First-principles data

- Ga3BN2P2 (P3m1), under an applied pressure of 6 GPa: r²SCAN D(E) averaged from about 0.2 eV below to about 0.2 eV above EF 0.074 states/eV per atom
- Nb8Mo6FeNi (Fmmm), at 9 GPa: GGA-PBEsol D(E) averaged from about 0.4 eV below to about 0.4 eV above EF 0.755 states/eV per atom
- SrNbPO2 (P4/mmm): PBEsol+DMFT largest long-lived d-shell local moment in the paramagnetic state 0.053 μB, largest instantaneous d-shell magnetic moment 1.489 μB
- ZnCl2, sheet: r²SCAN ionization potential 8.18 eV
- Nb2Fe3Co (R-3m): r²SCAN cell length a 4.888 angstrom, length of lattice vector c 11.83 angstrom, D_calc 8.390 g/cm³, mean nearest-neighbour (NN) spacing 2.562 angstrom
- Zr3PtNiZnAl3 (P-6): r²SCAN c33 193.6 GPa, c44 108.2 GPa, polycrystalline Poisson's ratio ν (Hill average) 0.276, polycrystalline longitudinal sound velocity 5.740 km s⁻¹, vt (polycrystal) 3.192 km s⁻¹, ΘD (elastic) 411.8 K
- HfZr3Mo2Si4 (Amm2), -2% (001) biaxial strain: GGA-PBEsol volume 16.2 A^3/atom
- PtNi2CuGa4 (P4mm): GGA-PBEsol volume 12.9 A^3/atom
- TaCr7 (I4/mmm), at 6 GPa: r²SCAN c33 512.5 GPa, c44 97.86 GPa, polycrystalline Poisson's ratio ν (Hill average) 0.312, polycrystalline longitudinal sound velocity 6.868 km s⁻¹, vt (polycrystal) 3.592 km s⁻¹, ΘD (elastic) 523.6 K
- BaMgCu (P4/nmm): GGA-PBEsol E_form -0.01 eV/atom
- Ba2LaRuO6 (R-3), -0.8% uniaxial strain along [1-100]: GGA-PBEsol volume 15.4 A^3/atom [lab value: unstrained Ba2LaRuO6 (P-1): volume 15.59 Å³/atom (diffraction)]
- Au7AgCuSn3 (Imm2), -1.2% [010] uniaxial strain: GGA-PBEsol volume 17.9 A^3/atom
- ordered Ta0.5Nb0.5Se4 (P422): AM05 volume 22.3 A^3/atom
- YbPd2 (Fd-3m): GGA-PBEsol (remark: doubtful: two programs disagree under PBEsol) E_form -0.86 eV/atom
- RbLiSe (P4/nmm), +2.4% [100] uniaxial strain: GGA-PBEsol volume 26.1 A^3/atom
- Mo4Pt5Pd (P4/mmm): GGA-PBEsol c33 442.4 GPa, c44 159.7 GPa, polycrystalline Poisson's ratio ν (Hill average) 0.288, polycrystalline longitudinal sound velocity 5.378 km s⁻¹, vt (polycrystal) 2.934 km s⁻¹, ΘD (elastic) 396.1 K
- Rb2MnBr4 (Fmmm), -2% [001] uniaxial strain: GGA-PBEsol mh* (harmonic average over directions) 1.307 m₀, maximum spin magnetic moment on a single atom 4.178 μB, energy relative to the unstrained structure 1.389 meV atom⁻¹, uniaxial stress (+ tensile, − compressive) -0.643 GPa
- Na2PdF3Cl (Amm2): PBEsol+DMFT largest long-lived d-shell local moment in the paramagnetic state 0.023 μB, largest instantaneous d-shell magnetic moment 0.775 μB
- alpha-NaCoO2, +1% [1-100] uniaxial strain: GGA-PBEsol (remark: doubtful) low-frequency dielectric constant 11.1
- Ba2NiI (P21/m): PET-OMat-S (machine-learned potential) G_VRH 6.92 GPa, E_VRH 17.33 GPa, polycrystalline Poisson's ratio ν (Hill average) 0.252, polycrystalline longitudinal sound velocity 2.086 km s⁻¹, vt (polycrystal) 1.201 km s⁻¹, ΘD (elastic) 116.2 K
- InBAs2 (Cm): revTPSS D(E) averaged from about 0.4 eV below to about 0.4 eV above EF 0.111 states/eV per atom
- WFe3Si2 (P4/mmm), under an applied pressure of 12 GPa: GGA-PBEsol volume 10.7 A^3/atom
- Sr2CaNP (Imma): r²SCAN mh* (harmonic average over directions) 0.392 m₀, largest normal-mode wavenumber at the simulation cell's Brillouin-zone center 434.3 cm^-1
- Sr3Ga2Se6 (I4/mmm): HSE06 D(E) averaged from about 0.4 eV below to about 0.4 eV above EF 0.144 states/eV per atom
- Ag4Au5Zn (P2/m): r2SCAN+SOC D(E) averaged from about 0.2 eV below to about 0.2 eV above EF 0.269 states/eV per atom
- MgZnAg4Si2S8 (Amm2): r2SCANh calculated band gap Eg 2.37 eV
- Cu2AlGaO4 (R-3m): GAM K0 144 GPa
- CrAsS4 (C2/m), initial symmetry C2/m, configuration 2: HSE06 calculated band gap Eg 0.00 eV
- B2 TiCo (Pm-3m): HSE06 (remark: doubtful) calculated band gap Eg 0.00 eV [lab value: band gap 0 eV (a metal, no gap)]
- Cs2KTiF6 (Fm-3m), -1.5% (111) biaxial strain: GGA-PBEsol (remark: doubtful: the cells may be in different spin or electronic states, so their differences needn't come from the stated change) D(E) averaged from about 0.2 eV below to about 0.2 eV above EF 0.715 states/eV per atom, energy relative to the unstrained structure 0.633 meV atom⁻¹
- ordered Cd0.125Zn0.875Te (R3m): r²SCAN calculated band gap Eg 1.47 eV
- FeCoSe (P-3m1): r2SCAN+D3(BJ) volume 16.1 A^3/atom